PBE gives a (11-20) slab of InGa3P4 (P3m1) (7.9 Å slab) an E_surf of 0.6 J m-2.
PBE gives a substitutional titanium impurity at the zirconium site in Hf2ZrBC2 (P3m1) (1 out of 4) a ΔE_sub of 0.4 eV.
r²SCAN predicts that a (100) slab of KNi2Se2 (I4/mmm) (7.7 Å slab) (remark: doubtful: it includes the strain energy of another functional's geometry) has an E_surf of 0.4 J m-2.
PBE+D3(BJ) predicts that In3Se2S (Cm) has a V/N of 28 Å³ per atom.
r²SCAN predicts that Au5CuSn6 (R-3) has a V/N of 22 Å³ per atom.
PBEsol gives the (010) surface of NaAgCo2O4 (C2/m) (5.7 Å film) a computed band gap of 0.2 eV.
MACE-MPA-0 (machine-learned potential) gives ZnCdIn4O8 (F-43m) a polycrystalline shear modulus in the Voigt-Reuss-Hill approximation of 49.41 GPa, an E_Hill of 131.6 GPa, a highest zone-center phonon frequency of the computed cell of 596.1 cm-1, a mixing enthalpy with respect to Fd-3m ZnIn2O4 and Fd-3m CdIn2O4 of 7.820 meV per atom, a Voigt-Reuss-Hill Poisson ratio ν_VRH of 0.332 and an isotropic aggregate VP of 5.476 km/s.
r2SCAN+rVV10 gives N substituting for O (3-fold site) in SrAg4PbO4 (C2) (1 in 12) (remark: doubtful: it includes the strain energy of another functional's geometry) a ΔE_sub of 4.0 eV.
PBEsol predicts that the (010) surface of BeZn2S2Se (Imm2) (16.7 Å film) has a VBM depth below vacuum of 5.8 eV.
PBEsol gives a (11-20) slab of RuIr (P-6m2) (6.8 Å slab) a work function of 4.7 eV.
PBEsol gives the (010) surface of Ca2Ge (Pnma) (9.6 Å film) a work function of 2.9 eV.
PBE+D3(BJ) gives a freestanding sheet of vanadium diselenide (P-3m1) (layer count 2) an average nearest-neighbor distance of 2.474 Å, a height difference Δz between the highest and lowest atoms of 9.172 Å and a mean interlayer distance of 5.996 Å.
MS2 predicts that a substitutional silicon impurity at the arsenic site (site 2 of 3) in Ca2Be4As3P (P1) (1 out of 15) (remark: doubtful: it includes the strain energy of another functional's geometry) has a ΔE_sub of 2.2 eV.
PW91 predicts that a (110) slab of In2AgSn (P4/mmm) (9.4 Å slab) (remark: doubtful: it includes the strain energy of another functional's geometry) has an E_surf of 0.4 J m-2.
HSE06@PBE predicts that a (010) slab of MgCd2S3 (Imm2) (12.2 Å slab) has an EA of 4.0 eV.
rigid-ion Morse (force field) gives a (100) slab of lithium calcium germanate (I-42m) (12.8 Å slab) an E_surf of 1.2 J m-2.
SCAN predicts that a (001) slab of MgGeO2 (Pnma) (10.1 Å slab) has an EA of 3.6 eV.
RPBE predicts that a (0001) slab of hcp ruthenium (8.6 Å slab) has a work function of 4.8 eV. Experiment gives it a work function of 5.4 eV ((0001) face).
HSE06@PBE predicts that a (001) slab of yttrium niobate (P2/c) (10.6 Å slab) has a VBM depth below vacuum of 8.4 eV.
HSE06@PBE gives a sheet of orpiment (As2S3) (P21/c) (1 layer) a computed band gap of 3.2 eV. Experimentally, bulk As2S3 (monoclinic alpha (orpiment), P21/c) has a band gap of 2.7 eV (optical absorption).
PBE gives a neutral potassium vacancy in KYPt2P2 (Pmm2) (24-atom supercell, referenced to the pure elements) an E_form of 1.4 eV.
SevenNet-l3i5 (machine-learned potential) gives Ge5Si (I-4m2) an enthalpy of formation of 0.0 eV per atom.
HSE06@PBE predicts that Mg2ZnO3 (P2_1/m) has a computed band gap of 5.3 eV.
PBE0 gives SiGe7 (P-43m) a computed band gap of 1.3 eV.